Calculated properties

| Formula | Symmetry | Case | Functional | Remark | CBM depth below vacuum [eV] | measured |
|---|---|---|---|---|---|---|
| ZnO | - | (10-10) slab, 5.7 Å slab | PBE | - | 4.5 | electron affinity 4.6 eV (single crystal, (10-10) face, sputtered and annealed, extrapolated to time zero after annealing, ARUPS) |
| SrPbCl₄ | - | (11-20) slab, parent-cubic {110} orientation, thickness of about 8 Å, with replacement of the outermost lead by calcium | PBE | - | 2.1 | - |
| Al₂O₃ | Pnnm, orthorhombic | (010) slab, 19.4 Å slab | PBE | - | 4.2 | Al2O3 (phase not stated): electron affinity 1.35 eV |
| GaAl2N3 | Imm2 | (010) surface, 18.7 Å film | HSE06@PBE | - | 2.9 | - |
| HfZrO4 | Pc | (010) surface, 10.5 Å film | PBE | doubtful: the cells may differ in a second way, such as a distortion that only some of them made, so their differences needn't come from the stated change | 3.4 | - |
| rhombohedral GeSe | R3m, rhombohedral | (11-20) slab, 15.7 Å slab | PBE | - | 4.0 | GeSe (Pnma): electron affinity 4.27 eV (ionisation energy less the band gap) |
| Mo2S3Se | Pm | sheet, 1 layer | LDA | - | 4.3 | - |
| ordered Ga₀.₅Al₀.₅N | R3m, rhombohedral | (11-20) slab, 7.9 Å slab | LDA | - | 4.0 | - |
| GaAlP2 | Pmc21 | (010) surface, 6.7 Å film | PBE | - | 4.0 | - |
| NaBaP | P-62m, hexagonal | (10-10) slab, 6.8 Å slab | PBEsol | - | 2.1 | - |
| CsKSe | F-43m, cubic | (110) slab, 11.3 Å slab | WC | - | 1.4 | - |
| GeSiCSn | P3m1, trigonal | (11-20) slab, 7.4 Å slab | PBEsol | - | 4.3 | - |
| 3R-WS₂ | R3m, rhombohedral | free-standing 2D crystal, 1-layer slab | r2SCAN+rVV10 | - | 4.0 | - |
| Mg₆SiSnGe | Imm2, orthorhombic | (100) slab, 6.9 Å slab | HSE06 | doubtful: the step to a band edge, which was taken from another method's bands, may not hold here | 4.0 | - |
| Sc4AlInN6 | C2/m | (010) surface, 14.1 Å film | PBEsol | - | 3.0 | - |
| SiO₂ | - | (0001) slab, around 13 angstroms thick, outermost oxygen swapped out for selenium | r2SCAN+rVV10 | - | 3.9 | - |